Simulation summary

FePdP (No. 62) by r2SCAN → volume 12.6 Å³ per atom
La₃Pt₂Ge₅ (No. 63) by r2SCAN → volume 22.5 Å³ per atom
Hf₉Os₇Hg₂Sb₂ (No. 99) by r²SCAN+rVV10 → volume 19.0 Å³ per atom
chromium(II,III) fluoride (No. 15) by r²SCAN+U+rVV10 → volume 12.4 Å³ per atom; vs lab value: volume = 12.85 Å³/atom (diffraction)
NpMnB₄ (No. 55) by r2SCAN → volume 9.9 Å³ per atom
Mn₆P₂Se₃ (No. 160) by r²SCAN+rVV10 → volume 19.9 Å³ per atom
Sr3Mn2Sb2Te2 (P-3m1) by r2SCAN → volume 32.6 Å³ per atom
Be₂MnO₃ (No. 36) by r²SCAN+U → volume 8.5 Å³ per atom